- trigonal Cd6 S4 Se1 Te1 [P3m1, no. 156]: Stillinger-Weber (force field) volume 26.7 Å^3/atom
- cubic Cs1 Li3 Se12 Ta4 [Im$\bar{3}$, no. 204]: DFT-r2SCAN ρ$_{calc}$ 6.611 g/cm3, mean nearest-neighbour (NN) spacing 2.621 Å, a-axis lattice constant 9.715 Å, average Se-site bond length (3 nearest neighbors) 2.578 Å
- cubic Cu4 Ir1 Ta1 [F$\bar{4}$3m, no. 216]: AM05 density of states within about 0.2 eV of the Fermi energy 0.254 states/eV per atom
- ZrTi3Si3Ge [Pm]: vdW-DF-cx calculated VBM–CBM gap 0.00 eV
- AuSi4 [Ccce]: rSCAN (remark: doubtful: the k-mesh, or the interpolation on it, may be too coarse) density of states within about 0.2 eV of the Fermi energy 0.376 states/eV per atom
- orthorhombic Au2 I4 K1 Tl1 [I222, no. 23], biaxial ε$_{∥}$ = -3.6%, (010) plane: DFT-r2SCAN (remark: doubtful: two programs disagree under PBEsol) orientationally averaged effective hole mass (harmonic average) 1.818 m_e
- Ge7S5SeTe [R3m]: MACE-MPA-0 (machine-learned potential) lowest Γ-point phonon frequency excluding acoustic modes (imaginary reported as negative) 26.90 cm^-1
- trigonal ordered HgSe$_{0.8}$Te$_{0.2}$ [P3m1, no. 156], -1% [0001] uniaxial strain: HSE03 calculated VBM–CBM gap 0.00 eV
- tetragonal Ag2 O4 Pb1 Si1 [I$\bar{4}$, no. 82], at 16 GPa: DFT-r2SCAN volume 12.7 Å^3/atom
- trigonal Al1 Br1 S1 [P3m1, no. 156]: PET-OMAD-S+D3(BJ) (machine-learned potential) ΔE$_{f}$ -1.21 eV/atom
- Ga2SiO5 [Pnma], at 6 GPa: DFT-r2SCAN effective mass of electrons 0.37 m_e
- trigonal N3 Nb1 Ta1 V1 [P3m1, no. 156], at 6 GPa: DFT-r2SCAN change in cell volume -1.769 %
- tetragonal Ag1 Gd2 Zn1 [P4/mmm, no. 123], biaxial ε$_{∥}$ = +2%, (001) plane: DFT-r2SCAN total magnetic moment per atom 3.76 μB per atom
- AlBN2 [P-6m2]: MACE-MPA-0 (machine-learned potential) (remark: doubtful: it includes the strain energy of another functional's geometry) ΔE$_{f}$ -0.43 eV/atom
- rhombohedral Co1 O1 Sc2 [R$\bar{3}$m, no. 166]: DFT-HSE06 volume 13.5 Å^3/atom
- tetragonal K2 Na2 Po1 Te1 [P4/nmm, no. 129]: DFT-PBEsol a-axis lattice constant 5.034 Å, unit cell dimension c 16.71 Å, ρ$_{calc}$ 3.613 g/cm3, mean nearest-neighbour (NN) spacing 3.282 Å
- trigonal Bi2 O6 Sr1 [P$\bar{3}$1m, no. 162], +1% [11$\bar{2}$0] uniaxial strain: MACE-MPA-0+D3(BJ) (machine-learned potential) volume 16.3 Å^3/atom [experiment: unstrained Bi2 O6 Sr1 (P-31m): volume 15.77 Å³/atom (diffraction)]
- orthorhombic Hg1 Pb1 Se2 [Amm2, no. 38]: rev-vdW-DF2 volume 26.4 Å^3/atom
- orthorhombic Ba1 Bi2 O4 [Cmcm, no. 63]: DFT-PBEsol ρ$_{calc}$ 8.602 g/cm3, mean nearest-neighbour (NN) spacing 2.378 Å, a-axis lattice constant 3.524 Å, unit cell dimension b 11.69 Å, unit cell dimension c 11.61 Å, average Bi-site bond length (6 nearest neighbors) 2.414 Å
- trigonal Bi2 Zn1 [P$\bar{3}$m1, no. 164]: DFT-r2SCAN (remark: doubtful: the cells may differ in a second way, such as a distortion that only some of them made, so their differences needn't come from the stated change) density of states within about 0.2 eV of the Fermi energy 0.448 states/eV per atom
- trigonal Cl2 Fr3 H1 [P$\bar{3}$m1, no. 164]: DFT-r2SCAN effective mass of electrons 0.44 m_e
- Lu8O8H7F [R3m], at 10 GPa: DFT-PBEsol volume 10.9 Å^3/atom
- tetragonal Au12 Fe1 In3 [P4/mmm, no. 123]: MACE-MPA-0 (machine-learned potential) ΔE$_{f}$ -0.03 eV/atom
- orthorhombic Mg2 S1 Se1 Te3 Zn3 [C222$_{1}$, no. 20]: PBEsol+U effective mass of electrons 0.14 m_e